First-principles data

compound & space group & system & theory & remark & volume per atom [Å3/atom] & expt. \\
\hline
cubic CsPbF3 & Pm-3m & +0.75% uniaxial strain along [001] & PET-MAD-S 1.6 (machine-learned potential) & - & 22.7 & unstrained CsPbF3 (Pm-3m): volume = 21.77 Å³/atom (diffraction) \\
AlB5As6 & Amm2 & - & DFT (LDA) & - & 18.6 & - \\
ordered In$_{0.5}$Ga$_{0.5}$P$_{0.25}$Sb$_{0.25}$As$_{0.5}$ & C2, #5 & +0.5% uniaxial strain along [010] & SevenNet-0+D3(BJ) (machine-learned potential) & - & 26.1 & - \\
WTeO$_{3}$Se$_{3}$ & Cmm2, #35 & at 1 GPa & PET-OMAD-S (machine-learned potential) & - & 25.5 & - \\
ordered Si$_{0.5}$Ge$_{0.5}$ & Cm, #8 & -1.5% uniaxial strain along [100] & DFT (PBEsol) & - & 22.9 & - \\
B2 ZrRh & - & - & DFT (PBEsol) & - & 17.2 & volume = 17.89 Å³/atom (diffraction) \\
ordered In$_{0.8}$Al$_{0.2}$As$_{0.2}$Sb$_{0.8}$ & R3m, #160 & - & vdW-DF-cx & - & 33.1 & - \\
zinc-blende AlP & F-43m & +1.5% uniaxial strain along [001] & MACE-MPA-0+D3(BJ) (machine-learned potential) & - & 20.2 & - \\
CoIn$_{3}$ & P4$_{2}$/mnm, #136 & - & DFT (PBEsol) & - & 20.1 & volume = 20.68 Å³/atom (diffraction) \\
CuGaS2 & Amm2 & - & DFT (r2SCAN) & - & 18.8 & CuGaS2 (I-42d): volume = 18.72 Å³/atom (diffraction) \\
ordered LiTa$_{0.5}$Nb$_{0.5}$O$_{3}$ & R$\bar{3}$, #148 & at 8 GPa & DFT (PBE) & - & 10.3 & - \\
ordered Zn$_{0.5}$Cd$_{0.5}$Ga$_{0.5}$Al$_{1.5}$O$_{4}$ & R3m, #160 & - & r²SCAN+D3(BJ) & - & 10.1 & - \\
FePtNi$_{2}$ & Pmmm, #47 & -0.8% biaxial strain in the (001) plane & EAM (force field) & - & 11.4 & - \\
AlB$_{5}$N$_{6}$ & P$\bar{6}$2m, #189 & - & GFN1-xTB (tight binding) & doubtful: it relaxed to a cell whose proportions differ from the given one's by over 8% & 10.4 & - \\
WReS$_{3}$Se & P3m1, #156 & - & PBE+D3(BJ) & - & 17.6 & - \\
ordered In$_{0.5}$Al$_{0.5}$P$_{0.5}$Sb$_{0.5}$ & R3m, #160 & - & DFT (PBE) & - & 28.0 & - \\
NbNi9Al2 & P4/mmm & - & PET-MAD-S 1.6 (machine-learned potential) & - & 11.3 & - \\
Pt3CoGeSi3 & Pm & -0.5% biaxial strain in the (001) plane & PET-OMat-S (machine-learned potential) & - & 14.7 & - \\
LaScO$_{3}$ & P3m1, #156 & - & DFT (PBEsol) & - & 13.6 & LaScO3 (Pnma): volume = 13.31 Å³/atom (diffraction) \\
karrooite (MgTi$_{2}$O$_{5}$) & - & +1% biaxial strain in the (001) plane & GFN1-xTB (tight binding) & - & 10.1 & unstrained MgTi2O5 (Cmcm): volume = 11.37 Å³/atom (diffraction) \\
Co$_{6}$Al$_{2}$C & P4/mmm, #123 & - & DFT (PBEsol) & - & 10.3 & - \\
ordered CdTe$_{0.75}$S$_{0.25}$ & Cm, #8 & - & PET-OMat-S+D3(BJ) (machine-learned potential) & - & 32.1 & - \\
InPt$_{2}$ & Fd$\bar{3}$m, #227 & - & DFT (PBE) & - & 18.5 & - \\
MoSeTe & P-3m1 & +3% biaxial strain in the (0001) plane & PET-OMAD-S+D3(BJ) (machine-learned potential) & - & 21.6 & - \\